GGA-PBEsol predicts that the (100) surface plane of RuN2 (ruthenium dinitride) (#58) (8.1 Å thick) has a mean distance to the nearest neighbour of 1.507 Å, a distance between the film's outermost nuclei of 6.681 Å and a shortest distance between two atoms of 1.226 Å.
HSEsol gives the (11-20) surface plane of Sc2Ag2C (scandium silver carbide) (#166) (9.7 Å thick) a work function of 2.97 eV.
GGA-PBEsol predicts that Br substituting for Se in Cs2Pt3Se4 (Fmmm) (1 in 16) has a theoretical widest gap near the Fermi level of 0.728 eV and a theoretical gap between filled and empty levels of 0.084 eV.
HSE gives a sheet of SnPO3F (P21/c) (1 layer) a theoretical smallest direct gap of 5.004 eV.
DFT-LDA predicts that a substitutional germanium impurity at the tin site in orthorhombic cadmium stannate (1 out of 4) has a substitution energy of 0.08 eV.
rev-vdW-DF2 gives Mg5PtZn4 (P4/mmm) a density of states within about 0.4 eV of the Fermi level of 0.292 states/eV per atom.
GGA-PBEsol predicts that the (001) surface plane of IrPtGe2 (iridium platinum germanide) (#11) (12.4 Å thick) has a density of states within about 0.2 eV of the Fermi level of 0.372 states/eV per atom.
Experimentally, LaNbO4 (C2/c) has an optical gap of 4.35 eV (from a fit that allows for excitons, at an unstated temperature, by diffuse reflectance, on a powder). PBE0 gives fergusonite lanthanum niobate (#15) (remark: doubtful: this method may have relaxed the cell to another structure than the given one) a theoretical widest gap near the Fermi level of 6.469 eV and a theoretical gap between filled and empty levels of 6.469 eV.
r²SCAN+D3(BJ) gives Rb4SSe (#123) a theoretical smallest direct gap of 2.311 eV.
HISS gives a substitutional germanium impurity at the tin site in a sheet of Ac2At2Sn (1 out of 7) an ionization potential of 4.83 eV.
In the lab, undoped BeO (P63mc) shows a band gap of 10.6 eV. PBEsol+D3(BJ) predicts that a neutral beryllium interstitial in BeO (beryllium oxide) (#176) (36-atom supercell) has a theoretical widest gap near the Fermi level of 3.543 eV and a theoretical gap between filled and empty levels of 3.543 eV.
PET-OMAD-S (machine-learned potential) gives AsS2Y3 (#164) a volume of 21.4 Å³ per atom.
r²SCAN predicts that chalcopyrite AlAs2Ga (#122) has a lattice constant a of 5.672 Å and a lattice constant c of 11.35 Å.
r²SCAN predicts that PdAl5 (I4/mcm) has a density of states within about 0.4 eV of the Fermi level of 0.253 states/eV per atom.
HSE predicts that Se substituting for S (site 1 of 2) in SrB2S4 (P2/m) (1 in 16) has a theoretical widest gap near the Fermi level of 3.398 eV and a theoretical gap between filled and empty levels of 3.398 eV.
r²SCAN gives a neutral phosphorus monovacancy in AsBaPPd2 (#139) (30-atom supercell) a density of states within about 0.4 eV of the Fermi level of 0.376 states/eV per atom.
GGA-PBEsol predicts that N substituting for O (site 4 of 8) in Ca3LaTi4O12 (Pm) (1 in 24) has a substitution energy of 3.13 eV.
r²SCAN+SOC gives the (010) surface plane of CeSi (cerium monosilicide) (#62) (3.8 Å thick) (remark: doubtful: it includes the strain energy of another functional's geometry) a surface energy of 0.89 J/m².
HSE06+D3(BJ) gives a neutral tellurium-on-magnesium antisite defect in MgGa2Te4 (magnesium gallium telluride) (#166) (relative to the pure elements, supercell of 28 atoms) (remark: doubtful: it includes the strain energy of another functional's geometry) a defect formation energy of 3.84 eV.
r²SCAN predicts that intermetallic LaYInGa (#99) has a volume of 26.7 Å³ per atom.
HSE12s predicts that the (010) surface plane of intermetallic Sr3Ir2Ga4 (#12) (6.7 Å thick) (remark: doubtful: it includes the strain energy of another functional's geometry) has a surface energy of 0.89 J/m².
r²SCAN+D3(BJ)-ATM gives the (100) surface of MgPt5Al2 (I4/mmm) (10.0 Å film) a work function of 4.76 eV.
r²SCAN+rVV10 predicts that the (10-11) surface plane of ScCo6Ge6 (scandium cobalt germanide) (#191) (7.5 Å thick) has a work function of 5.01 eV.
r²SCAN gives Al substituting for Sn in Cd2HfSnO6 (R3) (1 in 4) a net spin moment of the cell of 1 μB and a largest spin moment on one atom of 0.121 μB.